Calculated properties

Crystal	Space group	System	measured	Method	Remark	Result
Sn2Fe3Mn3	P-6m2, No. 187	(0001) plane strained biaxially by +1.5%	-	r2SCAN meta-GGA	-	computed E_g 0.00 eV
Zn6SSe5	Cm, No. 8	-	-	Stillinger-Weber (force field)	without LO-TO splitting	maximum zone-center phonon frequency (no LO-TO splitting) 432 1/cm
HfCoO3	R3c, No. 161	-	-	MACE-MPA-0 (machine-learned potential)	-	bulk elastic modulus 164 GPa
RhCuO2	R-3m, No. 166	under 6 GPa pressure	RhCuO2 (R-3m) at ambient pressure: a = 3.08, c = 17.09 Å	DFT (PBE)	doubtful	c-axis length 18.08 Å
GaAlSbBi	P3m1, No. 156	(0001) plane strained biaxially by +1.5%	-	DFT (PBE)	-	length of lattice vector a 4.527 Å; c-axis length 7.311 Å; crystallographic density D_x 5.469 g/cm³; mean nearest-neighbour distance 2.741 Å; distance from bismuth to the closest atom in its first coordination shell 2.778 Å; longest Bi bond length in the first coordination shell 2.793 Å
Mg2CaSb2	P-3m1, No. 164	(0001) plane strained biaxially by +0.75%	-	DFT (PBEsol)	doubtful	mean high-frequency relative permittivity 10.78; directionally averaged long-wavelength refractive index 3.283
Mo3WS6Se2	Cm, No. 8	under 1.5 GPa pressure	-	PBE+D3(BJ)	-	harmonic mean of the directional hole effective masses 0.703 m_0
WHfO5	Pmn21, No. 31	+2% equibiaxial strain in (010), other strain components zero	-	DFT (PBE)	-	harmonic mean of the directional hole effective masses 4.472 m_0; average of the two in-plane principal stresses (tension taken as positive) 7.171 GPa
CsKSnCl6	F-43m	-0.8% uniaxial strain along [001]	-	WC	doubtful	harmonic mean of the directional hole effective masses 1.870 m_0
Ti2FeMnO6	R3, No. 146	-	-	MACE-MPA-0 (machine-learned potential)	not the ground state	elastic constant C44 20.93 GPa; Poisson's ratio (Voigt–Reuss–Hill average) 0.402; longitudinal sound velocity v_l (polycrystalline) 6.323 km/s; speed of sound (shear waves, polycrystal) 2.565 km/s; Debye characteristic temperature from elastic data 386.0 K
Mo3Nb3Al2C4	P-3m1	-1% uniaxial strain along [11-20]	-	DFT (PBE)	-	cell volume per atom 12.9 Å³/atom
Ga3P2As	Imm2	-	-	DFT (PBEsol)	-	G_H 49.79 GPa; Young's modulus (Voigt–Reuss–Hill average) 123.6 GPa; Poisson's ratio (Voigt–Reuss–Hill average) 0.242; Vickers hardness predicted by an empirical model 7.518 GPa; longitudinal sound velocity v_l (polycrystalline) 5.646 km/s
Ni3Pd3FeMn	P-4m2, No. 115	(001) plane strained biaxially by +2%	-	DFT (PBEsol)	-	magnetic moment per atom 1.22 μB/atom
cubic perovskite CsCdF3	Pm-3m	+1.2% shear strain between [001] and [110]	-	PBE+D4	-	computed minimum vertical band gap 4.167 eV
Ge2Sb2Se2Te3	Cm, No. 8	(100) plane strained biaxially by -1.5%	-	DFT (PBEsol)	-	cell volume per atom 27.2 Å³/atom
Rh3O4	Fd-3m, No. 227	-	-	DFT (PBEsol)	-	magnetic moment per atom 0.00 μB/atom
AlGaCo	F-43m, No. 216	-	-	DFT (PBE)	-	elastic constant C44 43.84 GPa; Poisson's ratio (Voigt–Reuss–Hill average) 0.336; longitudinal sound velocity v_l (polycrystalline) 5.509 km/s; speed of sound (shear waves, polycrystal) 2.737 km/s; Debye characteristic temperature from elastic data 369.4 K
Ni2Pd3PtFe2	Pmm2, No. 25	-	-	SevenNet-l3i5 (machine-learned potential)	without LO-TO splitting	maximum zone-center phonon frequency (no LO-TO splitting) 255 1/cm
Hf3PbBa2O9	P4/mmm, No. 123	under 5 GPa pressure	-	DFT (PBE)	-	cell volume per atom 14.2 Å³/atom
ordered Ge0.25Si0.75	R3m, No. 160	-	Ge0.25Si0.75 (diamond-type random alloy, Fd-3m): highest zone-centre phonon = 502 cm⁻¹ (film, 300 K, Raman scattering)	DFT (PBEsol)	without LO-TO splitting	maximum zone-center phonon frequency (no LO-TO splitting) 491 1/cm
tetragonal RhTi	-	(001) plane strained biaxially by +1.2%	-	rSCAN	-	density of states within about 0.2 eV of the Fermi energy 1.156 states/eV per atom; average electron speed at the Fermi level 3.685 10⁵ m/s
ZnGeTi2O6	R3, No. 146	(0001) plane strained biaxially by -1%	-	DFT (PBEsol)	-	harmonic mean of the directional hole effective masses 6.009 m_0
Pt3Se4Te2	C2/m, No. 12	under 1.5 GPa pressure	-	DFT (PBE)	-	cell volume per atom 22.3 Å³/atom
FeZr4P	P4/mcc, No. 124	-	-	DFT (PBE)	-	magnetic moment per atom 0.00 μB/atom
TiWNb2O8	Pm, No. 6	-	-	r2SCAN meta-GGA	-	density of states within about 0.4 eV of the Fermi energy 0.452 states/eV per atom
cubic Laves phase Zn2Mg	-	-	-	r2SCAN meta-GGA	-	density of states within about 0.2 eV of the Fermi energy 0.208 states/eV per atom
WGeSi	Cm, No. 8	-	-	MACE-MPA-0 (machine-learned potential)	-	ΔH_f -0.14 eV per atom
SnCs2BrClI4	I4mm, No. 107	(001) plane strained biaxially by +1.5%	-	r2SCAN meta-GGA	-	strain along the (001) plane normal -1.511 %
Al3In4P7	R3m, No. 160	-	-	GFN1-xTB (tight binding)	-	G_H 28.27 GPa; Young's modulus (Voigt–Reuss–Hill average) 74.58 GPa; elastic constant C11 109.0 GPa; elastic constant C12 50.10 GPa; elastic constant C13 44.32 GPa; elastic constant C33 122.9 GPa
CdTe (cadmium(II) telluride)	-	-	highest zone-centre phonon = 141 cm⁻¹ (Raman scattering)	PET-OMAD-S (machine-learned potential)	without LO-TO splitting	maximum zone-center phonon frequency (no LO-TO splitting) 143 1/cm
LiSbS2	I41/amd, No. 141	-	-	PET-MAD-S 1.6 (machine-learned potential)	-	cell volume per atom 20.2 Å³/atom
AlGa2BP4	Pm, No. 6	-	-	MACE-MPA-0 (machine-learned potential)	-	cell volume per atom 18.6 Å³/atom